[PBEsol] Cu3Zn2Al5 (Cm, monoclinic), uniaxial strain ∥ [001]: +1.2%: cell volume per atom = 14.5 A^3/atom
[PBE+D3(BJ)] PbSiP2 (P3m1, trigonal): cell volume per atom = 25.3 A^3/atom
[r²SCAN] TiTe (Fm-3m) (remark: not the ground state): magnetization M = 0.91 μB per atom
[GFN1-xTB (tight binding)] ordered Si0.125Ge0.875 (P3m1, trigonal), uniaxial strain ∥ [0001]: -3%: cell volume per atom = 23.7 A^3/atom
[GFN1-xTB (tight binding)] GaAl4As5 (Cm), -1% uniaxial strain along [001]: cell volume per atom = 22.0 A^3/atom
[GLLB-SC] PbHgSSe (R3m, rhombohedral): computed smallest valence-to-conduction band gap at the same k-point = 1.288 eV
[PBE] Ga3P2As (Imm2, orthorhombic), lattice parameters set to In3P2As values: incompressibility = 18 GPa
[PBEsol] CaIr2As2 (I4/mmm, tetragonal): N(E) within ~0.2 eV of E_F = 0.415 states/eV per atom, stiffness matrix element C11 = 196.6 GPa, stiffness matrix element C12 = 105.7 GPa, stiffness matrix element C13 = 69.88 GPa, stiffness matrix element C33 = 106.8 GPa, stiffness matrix element C44 = -35.69 GPa
[r²SCAN+D3(BJ)] CdCl2 (cadmium dichloride) (P-3m1, trigonal): energy relative to the R-3m phase = 0.96 meV per atom
[revPBE] PbSrTi2O6 (I-42m, tetragonal): computed band gap = 1.93 eV; vs expt.: Pb0.5Sr0.5TiO3 (alloy): optical gap = 3.55 eV (film)
[r²SCANh] cubic perovskite lead metastannate (Pm-3m, cubic): computed band gap = 2.98 eV; vs expt.: PbSnO3 (Fd-3m): band gap = 2.8 eV (powder, UV-vis diffuse reflectance)
[r²SCAN] Ga2NAs (P3m1), +2.4% biaxial strain in the (0001) plane, other dimensions held: mean nearest-neighbor separation = 2.135 Å, d_min(As–first shell) = 2.353 Å, longest As bond length in the first coordination shell = 2.492 Å